{"formula": "CaCuIn", "sg": "P31m", "case": "neutral Cu-on-In antisite, 27-atom cell, from the pure elements", "xc": "r²SCAN+SOC", "E_f [eV]": 1.18}
{"formula": "EuZn2SiGe", "sg": "#63", "xc": "r2SCAN", "magnetic moment per atom [Bohr magnetons per atom]": 1.39}
{"formula": "ZrSe2", "sg": "R-3m", "case": "sheet, 3 layers", "xc": "LDA", "electron affinity [eV]": 5.53, "expt.": "ZrSe2 (P-3m1): electron affinity = 5.02 eV ((001) face, photoemission threshold minus known band gap)"}
{"formula": "La2RhGa", "sg": "P21/m", "case": "(010) surface, 7.8 Å film", "xc": "PET-OMAD-S (machine-learned potential)", "surface energy γ [J m-2]": 0.79}
{"formula": "Sn3S4Se2", "sg": "#156", "case": "Se-site Sb (SbSe) (site 1 of 2), 1 in 14", "xc": "rVV10", "net spin magnetic moment per cell [μB]": 0.990, "largest on-site spin moment [μB]": 0.181}
{"formula": "MgScNiCu", "sg": "#216", "case": "Sc-site Zr (ZrSc), 1 in 8", "xc": "SG4", "energy of substitution [eV]": 0.03}
{"formula": "TaVMn", "sg": "Imma", "xc": "PBEsol", "remark": "doubtful: the cells may be in different spin or electronic states, so their differences needn't come from the stated change", "average DOS within approximately ±0.4 eV of the Fermi level [states/eV per atom]": 1.077}
{"formula": "beta-Ti3Au", "sg": "#223", "xc": "HSE12s", "average DOS within approximately ±0.4 eV of the Fermi level [states/eV per atom]": 0.702}
{"formula": "Pt2Zn3Sn2", "sg": "#194", "case": "Sn-site As (AsSn), 1 in 12", "xc": "r²SCAN+rVV10", "energy of substitution [eV]": 0.55}
{"formula": "BaLa3(1 1 0)", "sg": "#123", "case": "5.2 Å film", "xc": "r2SCAN", "surface energy γ [J m-2]": 0.55}
{"formula": "K2Mn3S4", "sg": "#13", "case": "neutral S monovacancy (VS) (site 2 of 2), 36-atom cell", "xc": "r²SCAN+rVV10", "remark": "not the ground state", "net spin magnetic moment per cell [μB]": 60, "largest on-site spin moment [μB]": 4.466}
{"formula": "In3PAs2", "sg": "Pm", "case": "Te substituting for P (site 1 of 2), 1 in 4", "xc": "PBEsol+D3(BJ)", "remark": "doubtful: it includes the strain energy of another functional's geometry", "energy of substitution [eV]": 0.49}
{"formula": "In3GaSe2S2", "sg": "#156", "case": "neutral In monovacancy (VIn) (site 5 of 6), 48-atom cell", "xc": "MS0", "largest on-site spin moment [μB]": 0.100}
{"formula": "PuGe3", "sg": "#221", "xc": "HSE06", "remark": "not the ground state", "average DOS within approximately ±0.2 eV of the Fermi level [states/eV per atom]": 0.529, "spin polarisation of the electronic states near the Fermi level [%]": 25.59, "largest on-site spin moment [μB]": 4.767}
{"formula": "YCoAl2", "case": "thin film exposing the (001) face, about 14 Å thick, with Si for the outermost Al", "xc": "PBEsol", "WF [eV]": 4.34}
{"formula": "Hf3TaSe4Te4", "sg": "#8", "case": "nanosheet, 2 layers", "xc": "r²SCAN+D3(BJ)", "average DOS within approximately ±0.2 eV of the Fermi level [states/eV per atom]": 0.353}